Calculated properties

HSE06+D3 predicts that WSeS (P-3m1) has a calculated band gap of 1.12 eV. When WSeS (P3m1) is measured, the optical gap is 1.89 eV (film, 1 layer, 4 K, reflectance contrast and photoluminescence).
HSE gives NbKO2 (P-6m2) a calculated band gap of 1.81 eV.
DD-RSH-CAM with spin-orbit coupling gives B1 strontium monoxide a calculated band gap of 6.36 eV. Measurements on it find a band gap of 5.8 eV.
DD-r2SCANH with spin-orbit coupling predicts that HgCuSi3P5 (C2) has a calculated band gap of 1.12 eV.
DD-r2SCANH with spin-orbit coupling predicts that GaZnPS (Pmn21) has a calculated band gap of 2.95 eV.
HSE predicts that CdPtO4H2 (C2/m) has a calculated band gap of 3.47 eV.
r2SCANh predicts that Zn8AgCa7O16 (Pm) has a calculated band gap of 1.35 eV.
HSE predicts that YNaB4C4 (I422) has a calculated band gap of 0.65 eV.
HSE gives Hf2Pa3Y3O16 (C222) a calculated band gap of 4.79 eV.
HSE gives Al3Y5Se12 (Ia-3d) a calculated band gap of 1.83 eV.
HSE gives Ir2Ba3O9 (P-3m1) a calculated band gap of 2.00 eV.
DD-RSH-CAM with spin-orbit coupling gives CuGe2N3 (Cmc21) a calculated band gap of 3.29 eV.
HSE gives PdSr2O3 (Immm) a calculated band gap of 2.05 eV.
HSE predicts that ordered Cd0.75Zn0.25O (Pmn21) has a calculated band gap of 1.31 eV. As measured, Cd0.75Zn0.25O (alloy, Fm-3m) has an optical gap of 2.8 eV.
HSEsol gives Cs20BiAs3S16F8 (P1) a calculated band gap of 2.48 eV.
HSE predicts that Ga2BeCuSi3BN8 (Pc) has a calculated band gap of 3.94 eV.
r²SCAN gives ZrO2 (zirconium(IV) oxide) (P42/nmc) a calculated band gap of 4.60 eV. Experiment gives ZrO2 (P42/nmc) a band gap of 5.8 eV (tetragonal).
HSE predicts that Cu3K3Sb2 (R-3m) has a calculated band gap of 1.82 eV.
r2SCAN+rVV10 gives Co3CsGe4 (R-3m) a calculated band gap of 0.00 eV.
HSE predicts that Sn22GdSbO48 (Cm) has a calculated band gap of 2.80 eV.
HSE predicts that CuFe2O4 (cupric ferrite) (P4122) has a calculated band gap of 2.94 eV.
r2SCAN+U predicts that W12CrY11O48 (P2/m) has a calculated band gap of 1.70 eV.
HSE gives α-niobium oxide phosphate a calculated band gap of 4.91 eV.
HSE gives Mn2Sr2O4Se (Pnma) a calculated band gap of 2.89 eV.
HSE gives Al7InMn3EuTe16 (P1) a calculated band gap of 2.17 eV.
r2SCAN+rVV10 predicts that Au3Cs2 (Cmce) has a calculated band gap of 0.00 eV.
HSE gives Al2MgGe4As2Te2 (P-3m1) a calculated band gap of 0.00 eV.
HSE gives Al2In2CsSb3Te2 (P-4m2) a calculated band gap of 1.19 eV.
r²SCAN gives AuIrMn2 (P4/mmm) a calculated band gap of 0.00 eV.
HSE gives FeGa3 (iron trigallide) (P42/mnm) a calculated band gap of 0.94 eV.
DD-RSH-CAM with spin-orbit coupling predicts that Al2InN3 (Cmc21) has a calculated band gap of 4.06 eV.
DD-r2SCANH with spin-orbit coupling predicts that VTaO5 (P4/n) has a calculated band gap of 3.93 eV.